DFT results

We ran DFT (r2SCAN) on Co₆InO₈ (I4/mmm) and found that its magnetization M is 0.1 μB/atom. We ran DFT-PBE on HfVSe4 (P-3m1) (-2% biaxial strain in the (0001) plane) and found that its magnetization M is 0.2 μB/atom. When Ni₂Pt (I4/mmm) is calculated with DFT (LDA), the magnetization M is 0.5 μB/atom. We ran DFT-PBE on Co₃Cu (P-6m2) and found that its magnetization M is 1.2 μB/atom. We ran vdW-DF2 on VZrSe4 (P-6m2) (on the lattice of VReSe4) and found that its magnetization M is 0.2 μB/atom. We ran LDA (VWN) on Co6TiSiGe5 (P6mm) and found that its magnetization M is 0.0 μB/atom. We ran DFT-PBE on Nd2CuO4 (I4/mmm) and found that its magnetization M is 0.9 μB/atom. When BaCoOSe (Cmcm) ((001) biaxial strain, ε = +2.4%) is calculated with DFT-PBEsol, the magnetization M is 0.7 μB/atom. When LuFe2O4 (C2/m) is calculated with hybrid DFT (HSE06), the magnetization M is 0.0 μB/atom. In the lab, LuFe2O4 (R-3m) shows a net moment of 0.414 μB/atom (a saturated moment, from the magnetisation). When Fe₃NRh (Pm-3m) ((111) biaxial strain, ε = +1.6%) is calculated with DFT-PBE, the magnetization M is 1.5 μB/atom. Experiment gives unstrained Fe3NRh (Pm-3m) a net moment of 1.66 μB/atom (from the saturation magnetisation). We ran DFT-PBE on HfO₄V (Pc) and found that its magnetization M is 0.2 μB/atom. When Cr₃LuO₈Sr₂ (P4/mmm) is calculated with PBE+U, the magnetization M is 0.0 μB/atom. We ran PW91 on MnN₄Sc₂Si (P-6m2) and found that its magnetization M is 0.5 μB/atom. When L12 Fe₃Ga is calculated with DFT-PBE, the magnetization M is 1.7 μB/atom. When Co₃Fe₂ (I4/mmm) is calculated with DFT (r2SCAN), the magnetization M is 2.2 μB/atom. We ran DFT-PBE on CoFe₃ (Cmmm) (+3% [010] uniaxial strain, lateral dimensions fixed) and found that its magnetization M is 2.3 μB/atom. As measured, unstrained CoFe3 (phase not stated) has a saturation moment per atom of 2.5 μB (approximate peak value of Fe-Co alloys near this composition). We ran DFT (r2SCAN) on C₄Nb₃V₃ (P4mm) (external pressure of 2.5 GPa) and found that its magnetization M is 0.2 μB/atom. When AlAsCo₂La₂ (P4mm) ((001) biaxial strain, ε = +1.5%) is calculated with DFT-PBEsol, the magnetization M is 0.2 μB/atom. We ran DFT-PBE on SeV (Cmcm) and found that its magnetization M is 0.0 μB/atom. When AlBi₂MnO₆ (P4/mmm) (external pressure of 8 GPa) is calculated with PBEsol+U (remark: doubtful), the magnetization M is 0.4 μB/atom. We ran DFT-PBE on an atomically thin sheet of BrClCu and found that its magnetization M is 0.0 μB/atom. We ran PBE+U on Na3PdMnO4 (Cmcm) and found that its magnetization M is 0.0 μB/atom. We ran hybrid DFT (HSE06) on MoO₆V₃ (R3) ((0001) biaxial strain, ε = +2.4%) (remark: doubtful) and found that its magnetization M is 0.3 μB/atom. We ran DFT-PBE on CuTa₂V₃ (P6₃/mmc) and found that its magnetization M is 0.0 μB/atom.